First-principles data

Crystal & Symmetry & System & Theory & Remark & Result & experimental value \\
\hline
GeO8Sn3 & R-3, rhombohedral & - & MACE-MPA-0 (machine-learned potential) & - & min. optical phonon freq. at Γ (imag. as negative) 88.45 cm⁻¹ & - \\
CoRu & P3m1, trigonal & - & BLYP & doubtful: it includes the strain energy of another functional's geometry & formation enthalpy 0.22 eV atom⁻¹ & - \\
InGaBAs3 & P3m1 & - & r2SCAN+D3(BJ) & - & DOS within ~0.2 eV of EF 0.036 states/eV per atom & - \\
Cu2Ga & I4/mmm, tetragonal & - & PET-MAD-S 1.6 (machine-learned potential) & - & min. optical phonon freq. at Γ (imag. as negative) 167.3 cm⁻¹ & - \\
BeO4Se & I-4, tetragonal & constrained to the BeSO4 lattice & PBEsol & doubtful & mh* (harmonic average over directions) 2.472 m0 & - \\
cubic BaO3Zr & - & uniaxially strained by -1% along [111] & PBE & - & ε∞ (isotropic average) 4.877 & unstrained BaO3Zr (Pm-3m): electronic permittivity = 4 \\
LaZrNO2 & Pmma & at 10 GPa & PBEsol & - & effective mass of electrons 0.48 m0 & - \\
AsIn2Na4Sb & P4/mmm, tetragonal & - & PBEsol & - & average volume per atom 24.1 Å3/atom & - \\
CoFe2MnNi8 & Pmm2, orthorhombic & - & RPBE & doubtful: it includes the strain energy of another functional's geometry & formation enthalpy -0.10 eV atom⁻¹ & - \\
BaO9Ru3Sr2 & Cmmm, orthorhombic & biaxial ε∥ = -3%, (100) plane & PBE & doubtful & max. atomic spin moment ms 1.241 μB & - \\
O4TiZr & I-4m2, tetragonal & uniaxial ε_[001] = +3%, ε⊥ = 0 & CHGNet 0.3.0 (machine-learned potential) & without LO-TO splitting & highest phonon wavenumber at q = 0 (without LO–TO splitting) 567 cm⁻¹ & unstrained O4TiZr (zirconium titanate, Zr/Ti disordered, Pbcn): highest zone-centre phonon = 790 cm⁻¹ (powder, Raman spectroscopy) \\
AlN & F-43m & - & r2SCAN0 & - & computed band-gap energy 5.71 eV & band gap = 5.34 eV (zincblende) \\
AgHf2Sb3 & P-4m2, tetragonal & - & PBE & - & average volume per atom 23.1 Å3/atom & - \\
AuAg7InGa & Pm & - & MACE-MPA-0 (machine-learned potential) & - & bulk modulus B0 73 GPa & - \\
S3SeTaW & P3m1, trigonal & - & PBE+D3(BJ) & - & formation enthalpy -0.97 eV atom⁻¹ & - \\
CrN & I4/mmm, tetragonal & external pressure of 10 GPa & HSE06 & - & max. atomic spin moment ms 2.644 μB & CrN (orthorhombic antiferromagnetic, Pnma) at ambient pressure: ordered moment = 2.36 μB (for Cr, neutron diffraction) \\
2H-S2Sn & P-3m1, trigonal & - & GW (G0W0 from PBE) & - & computed direct band gap 2.610 eV & smallest direct gap = 2.88 eV (CdI2 type, single crystal, forbidden direct transitions, optical absorption) \\
Nb3S2Se4 & - & two-dimensional structure & r2SCAN & - & workfunction 5.12 eV & - \\
Cs2In2Br3F3 & R3m & - & PBE0 & - & computed band-gap energy 4.01 eV & - \\
Al3N2W & Imm2, orthorhombic & - & PET-MAD-S 1.6 (machine-learned potential) & doubtful: it relaxed to a cell whose proportions differ from the given one's by over 8% & shear modulus (VRH average) 88.51 GPa; Hill-averaged Young's modulus 230.1 GPa; VRH Poisson's ratio 0.300; polycrystalline longitudinal elastic wave velocity vl 6.502 km/s; polycrystalline transverse sound velocity 3.478 km/s; Debye temperature from elastic constants 518.9 K & - \\
SnCO4 & I-4 & -1.2% biaxial strain in the (001) plane & GW (G0W0 from PBE) & - & computed direct band gap 5.245 eV & - \\
C2GeSi4Sn & Cm, monoclinic & - & PBE & - & average volume per atom 17.1 Å3/atom & - \\
KNaCo4Se4 & C2/m & +0.75% biaxial strain in the (001) plane & SevenNet-l3i5 (machine-learned potential) & - & average volume per atom 19.5 Å3/atom & - \\
NbO6Pb2Sc & P4/mmm, tetragonal & - & SevenNet-0 (machine-learned potential) & - & formation enthalpy -2.25 eV atom⁻¹ & - \\